Calculated properties

DFT-PBEsol run on Ge6S3Se2Te (Cm), chlorine replacing selenium (Cl_Se) (site 2 of 2), 1-in-6 replacement finished: a-axis length = 12.73 Å, cell parameter along the b axis = 3.879 Å, unit cell dimension c = 11.30 Å, average distance from the dopant site to its 6 nearest neighbors = 2.884 Å, ΔV/V (per-atom volumes) = -0.107 %
DFT (r2SCAN) run on ilmenite-type ZnGeO3 (R-3), Pd substituting for Zn, 1 in 8 finished: a-axis length = 4.978 Å, unit cell dimension c = 13.98 Å, average distance from the dopant site to its 3 nearest neighbors = 2.142 Å, ΔV/V (per-atom volumes) = 1.445 %
DFT-PBEsol run on GdCu4In (F-43m), calcium replacing gadolinium (Ca_Gd), 1-in-4 replacement finished: a-axis length = 7.156 Å, average distance from the dopant site to its 16 nearest neighbors = 3.001 Å, ΔV/V (per-atom volumes) = -0.069 %
DFT (r2SCAN) run on breathing pyrochlore CuInCr4S8 finished: a-axis length = 10.10 Å [experiment: a = 10.06 Å (A-site ordered cubic spinel, 300 K, synchrotron powder XRD)]